CN4Nb3Ta2 in P3m1 was studied in MACE-MPA-0 (machine-learned potential), where its volume equals 11.1 Å3/atom.
Within PET-OMAD-S (machine-learned potential), B2NP in R3m ((0001) in-plane biaxial strain of -0.8%) is found to have a lowest zone-center optical phonon frequency (negative if imaginary) of 285.3 cm^-1.
Within DFT (PBEsol), BN5Sc4 in C2/m is found to have a mass density of 4.233 g/cm^3, a mean nearest-neighbour distance of 2.065 angstrom, a unit-cell edge length a of 10.16 angstrom, a lattice parameter b of 2.987 angstrom, a c-axis length of 7.481 angstrom and a β (conventional cell) of 115.8 degrees.
Within MACE-MPA-0 (machine-learned potential), CLi in Immm is found to have a volume of 11.7 Å3/atom. When CLi (Immm) is measured, the volume is 11.99 Å³/atom (diffraction).
4H-carborundum in P63mc ((0001) in-plane biaxial strain of +0.5%) was studied in Tersoff (force field), where its volume equals 10.2 Å3/atom. Measurements on unstrained SiC (R3m) find a volume of 10.33 Å³/atom (diffraction).
Ge5Si9 in R3m (-4.5% biaxial strain in the (0001) plane) was studied in GFN1-xTB (tight binding), where its calculated VBM–CBM gap equals 0.00 eV.
Within DFT (PBEsol), Ba2O9PbSn3 in P4/mmm (uniaxial [100] strain of +2%) (remark: doubtful) is found to have a hole effective mass (harmonic mean over directions) of 1.078 m_e.
CHfMoN in P3m1 ((0001) in-plane biaxial strain of -1.5%) was studied in WC, where its volume equals 10.6 Å3/atom.
Within DFT (PBE), Mg2O6SiZr in R3 is found to have a lowest zone-center optical phonon frequency (negative if imaginary) of 201.3 cm^-1.
Al2O6ScY in P-3m1 was studied in MACE-MPA-0 (machine-learned potential), where its shear modulus (VRH average) equals 85.92 GPa, its Hill-averaged Young's modulus equals 221.3 GPa, its single-crystal elastic constant C11 equals 252.6 GPa, its single-crystal elastic constant C12 equals 121.0 GPa, its single-crystal elastic constant C13 equals 138.4 GPa and its single-crystal elastic constant C33 equals 263.7 GPa.
tungsten diphosphide (WP2) in C2/m ((001) in-plane biaxial strain of -0.5%) was studied in WC, where its DOS within ~0.2 eV of E_F equals 0.278 states/eV per atom.
PbCr4O9 in P2/c was studied in PBE+U, where its net magnetization equals 0.71 μB per atom.
Within HSE06@PBE, defect chalcopyrite cadmium selenogallate in I-4 ((001) in-plane biaxial strain of -0.5%) is found to have a calculated lowest direct bandgap of 2.100 eV. Experiment gives unstrained CdGa2Se4 (I-4) a smallest direct gap of 2.41 eV (optical absorption).
Within r2SCAN+D3(BJ), Sb4S3Se3 in P21/m is found to have a unit-cell edge length a of 11.36 angstrom, a lattice parameter b of 3.911 angstrom, a c-axis length of 11.75 angstrom, a mass density of 5.221 g/cm^3, a mean nearest-neighbour distance of 2.564 angstrom and a β (conventional cell) of 90.78 degrees.
Within DFT (PBEsol), InN4Sc2Y in R-3m (uniaxial [0001] strain of -1.2%) is found to have a calculated lowest direct bandgap of 1.561 eV.
Within MACE-MPA-0 (machine-learned potential), Ga4InP4Sb in R3m is found to have a single-crystal elastic constant C44 of 30.87 GPa, a Voigt-Reuss-Hill Poisson ratio ν_VRH of 0.288, an empirical Vickers hardness estimate of 4.952 GPa, a polycrystalline P-wave velocity of 4.957 km s⁻¹, a shear sound speed (polycrystalline) of 2.706 km s⁻¹ and a Debye temperature from elastic wave velocities of 312.8 K.
Cu2O4SnZn in P-3m1 was studied in DFT (PBEsol), where its unit-cell edge length a equals 3.233 angstrom, its c-axis length equals 11.48 angstrom, its mass density equals 5.995 g/cm^3, its mean nearest-neighbour distance equals 1.894 angstrom, its minimum distance from Zn to its nearest neighbors equals 2.107 angstrom and its maximum distance from Zn to its first-shell neighbors equals 2.107 angstrom.
niobium monoarsenide (NbAs) in I41md ((001) in-plane biaxial strain of +2.4%) was studied in DFT (r2SCAN) (remark: without LO-TO splitting), where its top zone-centre optical mode equals 253 cm^-1. Experimentally, unstrained NbAs (body-centred tetragonal, non-centrosymmetric (C4v), I41md) has a highest zone-centre phonon of 275 cm⁻¹ (single crystal, 300 K, Raman spectroscopy).
Within DFT (PBE), InCrO3 in R3c (-2% biaxial strain in the (11-20) plane) is found to have a largest on-site spin moment of 2.693 μ_B, an E_strained − E_unstrained of 8.122 meV/atom and an average of the two in-plane principal stresses (tension taken as positive) of -5.679 GPa. In experiments on unstrained InCrO3 (Pnma), the ordered moment is 2.5 μB (for Cr, 1.5 K, neutron powder diffraction).
Within DFT (PBEsol), rocksalt stannous selenide in Fm-3m (+1.5% [001] uniaxial strain, lateral dimensions fixed) is found to have a mean nearest-neighbour distance of 2.969 angstrom, a minimum distance from Sn to its nearest neighbors of 2.969 angstrom and a maximum distance from Sn to its first-shell neighbors of 3.013 angstrom.
Within DFT-LDA, Co2Pd in P-3m1 ((0001) in-plane biaxial strain of -1.5%) is found to have a unit-cell edge length a of 2.525 angstrom, a c-axis length of 6.205 angstrom, a mass density of 10.87 g/cm^3, a mean nearest-neighbour distance of 2.418 angstrom, a minimum distance from Pd to its nearest neighbors of 2.525 angstrom and a maximum distance from Pd to its first-shell neighbors of 2.615 angstrom.
GaInO6Y2 in P-6m2 (uniaxial [11-20] strain of +1%) was studied in PBE0@PBE, where its calculated lowest direct bandgap equals 4.974 eV.
Within PET-OMat-S (machine-learned potential), C2NbTi in P-6m2 is found to have a formation enthalpy of -0.15 eV/atom.
Within rev-vdW-DF2, ordered W0.5Mo0.5Te2 in C2/m (remark: doubtful) is found to have a hole effective mass (harmonic mean over directions) of 1.521 m_e.
InN6Sc4Y in C2/m was studied in SevenNet-0 (machine-learned potential), where its formation enthalpy equals -1.55 eV/atom.
indium monoiodide (InI) in Cmcm (uniaxial [010] strain of +0.8%) was studied in rev-vdW-DF2, where its conduction-band effective mass equals 0.23 m_e.
Within DFT (PBEsol), C2CrTi in R-3m (+1.5% (11-20) biaxial strain, out-of-plane dimension fixed) is found to have a DOS within ~0.2 eV of E_F of 0.492 states/eV per atom, a Fermi velocity averaged over the Fermi surface of 2.788 10⁵ m/s and an average of the two in-plane principal stresses (tension taken as positive) of 10.49 GPa.
GeHfO3 in Amm2 was studied in HSE03, where its calculated lowest direct bandgap equals 4.002 eV.
Within EAM (force field), B2 TiPt in Pm-3m is found to have a volume of 16.7 Å3/atom. Experiment gives TiPt (Pm-3m) a volume of 16.26 Å³/atom (diffraction).
Within DFT (PBEsol), HgK2O2 in I4/mmm (uniaxial [110] strain of +1%) is found to have an E_strained − E_unstrained of 0.194 meV/atom and an applied uniaxial stress (σ > 0 for tension) of 0.440 GPa.
B3GaP4 in P-43m was studied in revPBE+D3(BJ), where its calculated lowest direct bandgap equals 0.305 eV.
LuFe2B2 in I4/mmm was studied in PET-OMat-S (machine-learned potential), where its volume equals 11.1 Å3/atom.